1. In4P2AsSb (P-42m): PBE0 calculated band gap 1.0 eV
2. LiBiTi2O6 (P4/mmm): PBE (remark: without LO-TO splitting) highest-frequency Γ mode without LO–TO splitting 759 cm-1
3. LuAgSe2 (P2_12_12_1), +2.4% uniaxial strain along [100]: r²SCAN+rVV10 calculated band gap 1.6 eV
4. Co2NiSi6 (C2/m), Immm order: PBEsol density of states N(E) averaged over approximately EF ± 0.4 eV 0.232 states/eV per atom
5. Li4Ru3NiO8 (R-3m): LDA (remark: doubtful) mean atomic volume 9 Å³ per atom
6. InGa2N3 (I-4m2), -1% biaxial strain in the (001) plane: GW (G0W0 from PBE) calculated Eg^dir 1.465 eV
7. CuGaS2 (R-3m): r2SCAN lattice parameter along the a axis 3.527 Å, cell length c 17.40 Å, crystal density 5.248 g/cm^3, nearest-neighbor distance averaged over all atoms 2.494 Å, minimum first-shell coordination distance d_min of Ga 2.488 Å, maximum first-shell bond length around gallium 2.488 Å [measured: CuGaS2 (chalcopyrite, I-42d): density 4.35 g/cm³]
8. BaHgF4 (R-3m): WC calculated Eg^dir 2.405 eV
9. Au2Cu (P-3m1), -0.75% biaxial strain in the (0001) plane: PBE+D3(BJ) density of states N(E) averaged over approximately EF ± 0.2 eV 0.289 states/eV per atom, average band velocity magnitude at EF 11.38 10⁵ m/s, E_strain 1.417 meV atom⁻¹, average in-plane stress (tensile positive) -1.965 GPa
10. MnFeNi6 (P4/mmm): MEAM (force field) (remark: without LO-TO splitting) highest-frequency Γ mode without LO–TO splitting 306 cm-1
11. Zn6SSe4Te (P3m1): PBEsol reciprocal of the direction-averaged inverse hole effective mass 0.251 mₑ
12. Mg2Sn2S3Se (Cm): PBEsol mean atomic volume 22 Å³ per atom
13. HgZn2S3 (P3m1): Stillinger-Weber (force field) lowest optical-branch frequency at the BZ center (negative for an imaginary mode) 33.26 cm-1
14. SrBaRhO4 (I4mm), -2.4% biaxial strain in the (001) plane: PBEsol (remark: doubtful) net magnetization 0.1 μB per atom
15. CdMgSSe (P3m1), +0.5% biaxial strain in the (11-20) plane: LDA reciprocal of the direction-averaged inverse hole effective mass 0.357 mₑ
16. W: WC stiffness matrix element C44 149.6 GPa, Hill-averaged Poisson ratio 0.292, isotropic aggregate VP 5.228 km s⁻¹, polycrystalline transverse sound velocity 2.836 km s⁻¹, θD from elastic constants 375.6 K [measured: C44 151.4 GPa (single crystal), Poisson's ratio 0.278 (isotropic-solid value), longitudinal speed of sound 5221 m/s (293 K, annealed), transverse speed of sound 2890 m/s (298 K, annealed), Debye temperature 383 K (calorimetric, limit T to 0 K)]
17. SnGeSiO6 (P2): HSE06@PBE calculated band gap 4.6 eV
18. Gd3Ag4Pb4 (C2/m): PBE+U net magnetization 0.0 μB per atom
19. In2Ga2P3As (Pmm2): PBEsol ΔEf -0.3 eV per atom
20. Co3Ni5Si8 (Pm): LAK (remark: doubtful: it includes the strain energy of another functional's geometry) ΔEf -0.3 eV per atom
21. HfO2 (P4_2/nmc), -3.6% biaxial strain in the (100) plane: PBE electron band mass 0.77 mₑ
22. MgGeN2 (P-6m2): rev-vdW-DF2 calculated band gap 0.0 eV [measured: MgGeN2 (Pna21): band gap 4.28 eV (film, optical transmittance)]
23. GeHf3O8 (Cmmm): rSCAN calculated band gap 2.9 eV
24. CuFeV4O12 (P-1): CHGNet 0.3.0 (machine-learned potential) mean atomic volume 13 Å³ per atom